DFT results

Calculations on SrPdAg4 (space group F-43m, No. 216) with HSE06 (remark: without LO-TO splitting) yield a highest phonon wavenumber at q = 0 (without LO–TO splitting) of 220 cm^-1.
Calculations on VNb3C2P2 (space group P3m1, No. 156) with r2SCAN+SOC yield a near-Fermi-level density of states (DOS, window half-width ≈ 0.2 eV) of 0.369 states/eV per atom.
Calculations on MnCo3Ga4 (space group P4/mmm, No. 123) (uniaxially strained by +3% along [001], zero transverse strain) with r2SCAN yield a near-Fermi-level density of states (DOS, window half-width ≈ 0.2 eV) of 0.492 states/eV per atom, a spin polarisation near the Fermi level of -2.80 %, a largest single-site spin moment (m_max) of 3.462 Bohr magnetons, an E(ε) − E(0) of 10.70 meV/atom and a uniaxial stress (+ tensile, − compressive) of 2.796 GPa.
Calculations on ordered PbSe0.5Te0.5 (space group Pmmn, No. 59) with r2SCAN+SOC yield an E_f of -0.5 eV/atom.
With r2SCAN, we obtain for Ni2CuAl (space group Fm-3m, No. 225) an E_f of -0.4 eV/atom. Experimentally, Ni2CuAl (alloy, Pm-3m) has a formation enthalpy of -155.6 kJ/mol (high-temperature direct reaction calorimetry).
With vdW-DF3-opt1, we obtain for HfTi2Os3Al6 (space group Imm2, No. 44) an E_f of -0.5 eV/atom.
Calculations on Sr2CuSi (space group Amm2, No. 38) with PBEsol yield an electrical resistivity at 300 K of 42 μΩ cm.
With PBEsol, we obtain for NaZnAsO4 (sodium zinc arsenate) (space group I-4, No. 82) a Voigt–Reuss–Hill shear modulus of 16.14 GPa, a modulus of elasticity (Hill average) of 43.67 GPa, a stiffness matrix element C11 of 79.93 GPa, a stiffness matrix element C12 of 38.35 GPa and a stiffness matrix element C13 of 42.18 GPa.
With HSE06, we obtain for HfTaV2C4 (space group Cmmm, No. 65) a calculated energy gap of 0.0 eV.
Calculations on CsRbK2I4 (space group P2/m, No. 10) with PBEsol yield an E_f of -1.6 eV/atom.
With r2SCAN+SOC, we obtain for CaHfN2 (space group P4/nmm, No. 129) an E_f of -1.6 eV/atom.
Calculations on MnIn2S2Se2 (space group P1, No. 1) with TASK yield a calculated energy gap of 2.2 eV.